DFT results

SevenNet-0 (machine-learned potential) predicts that HfGeO4 (hafnium germanate) in Cmmm has a compression modulus of 206 GPa. Experimentally, HfGeO4 (I41/a) has a bulk modulus of 242 GPa (high-pressure angle-dispersive powder X-ray diffraction).
optPBE-vdW gives SiI3 (hexaiododisilane) in R-3 a cell volume per atom of 43.7 Å^3/atom. Measurements on it find a volume of 40.90 Å³/atom (173 K, diffraction).